Computed values

Zr3Pt4As4 in I-42m; HSE06; calculated lowest direct bandgap: 1.012 eV; hole effective mass (harmonic mean over directions): 0.318 m_e
MgNa2SnTe4 in I-4; PBEsol; stiffness matrix element C44: 7.43 GPa
AgCo4Ni3 in C2/m; r2SCAN; magnetic moment per atom: 1.18 μB/atom
ScBiSe3 in P-1; r2SCAN; heat of formation: -1.16 eV/atom
Pt2FePd in Imm2, fixed Pt2FeCo cell; HSE06; calculated energy band gap: 0.00 eV
Zr2S3 in C2/m, -2.25% strain applied along the [100] axis; SevenNet-0 (machine-learned potential); volume per atom: 20.5 Å3/atom
Hg2MgSTe2 in I-4m2, -0.5% (110) biaxial strain; HSE06; volume per atom: 31.4 Å3/atom
chrysene (C18H12); HISS; CBM effective mass: 1.16 m_e
tetragonal Ruddlesden–Popper Ca3Mn2O7; PBEsol+SOC (remark: not the ground state); magnetic moment per atom: 0.50 μB/atom
VW3 in Immm, -2.4% biaxial strain in the (010) plane, other dimensions held; SevenNet-l3i5 (machine-learned potential); total energy per atom referenced to zero strain: 35.88 meV/atom; ⟨σ∥⟩ (tension positive): -16.09 GPa
Ca2CN2H2 in P-3m1, on the lattice of Sr2CN2H2; GLLB-SC; calculated lowest direct bandgap: 6.505 eV
In2Ga2PAs3 in Cmm2; HSE06; calculated energy band gap: 0.91 eV
ScSb in P4/mmm; optB86b-vdW; volume per atom: 23.2 Å3/atom; vs experimental value: ScSb (Fm-3m): volume = 24.87 Å³/atom (diffraction)
β-cristobalite SiO2 in I-42d; revPBE0; calculated energy band gap: 8.45 eV; vs experimental value: SiO2 (amorphous, fused silica): band gap = 9.0 eV (298 K)
LaLuAg2O6 in R32; SevenNet-l3i5 (machine-learned potential); lowest ω_opt(Γ) (< 0 if imaginary): -154.6 cm⁻¹
Hf2VS2Se4 in Cm; LDA; mean density of states in a window of roughly ±0.2 eV centred on EF: 0.501 states/eV per atom; electron spin polarization in an energy window around EF: 79.97 %; largest local spin magnetic moment μ_spin: 1.149 μB
Mg2TlSbN4 in Pmn2_1; HSE06; calculated energy band gap: 1.76 eV
Sn3Se4 in C2/m; r2SCAN+D3(BJ); calculated energy band gap: 0.00 eV
CuAgSbO3 in Pc; HSE12s+SOC (remark: doubtful); hole effective mass (harmonic mean over directions): 3.213 m_e
Ca3Al3Sn2SbO14 in P321; MACE-MPA-0 (machine-learned potential); lowest ω_opt(Γ) (< 0 if imaginary): -52.34 cm⁻¹
NdNi4Cu in Cmmm, +0.75% (001) biaxial strain; PBEsol (remark: doubtful: the cells may be in different spin or electronic states, so their differences needn't come from the stated change); shortest Nd nearest-neighbour distance: 2.787 angstrom
FeRh2S4 in P-1; PBEsol+DMFT; largest long-lived d-shell local moment in the paramagnetic state: 0.835 μB; largest instantaneous d-shell moment m_inst: 1.754 μB; m*/m_band: 1.965
Bi9Se4S2 in P-1; AM05; mean density of states in a window of roughly ±0.4 eV centred on EF: 0.404 states/eV per atom
Co4PtFe in Pmm2; LDA (remark: doubtful); magnetocrystalline anisotropy energy (positive for an easy axis): 0.030 meV/atom; MAE per unit volume (positive for easy-axis anisotropy): 0.436 MJ/m³
VNi2S6 in C2/m; HSE06; largest local spin magnetic moment μ_spin: 1.038 μB
PbMg5Se4Te2 in P3m1; r2SCAN; CBM effective mass: 0.93 m_e
GaB4As3PSb in P1, -1% (100) biaxial strain; r2SCAN; longest Sb–neighbour distance in the first coordination sphere: 2.287 angstrom; ε⊥ (normal to the (100) plane): 0.408 %
ScPdNiGa in F-43m; PBEsol; heat of formation: -0.71 eV/atom
YTlSeTe in P-6m2; B3LYP; calculated energy band gap: 2.04 eV
Hf4Co in Ibam; PBEsol; mean density of states in a window of roughly ±0.2 eV centred on EF: 1.139 states/eV per atom
MgZr3N4 in Pm-3m; rSCAN; calculated energy band gap: 0.00 eV
SbCl5 in P6_3/mmc, at 1.5 gigapascals; LDA (VWN); calculated energy band gap: 1.37 eV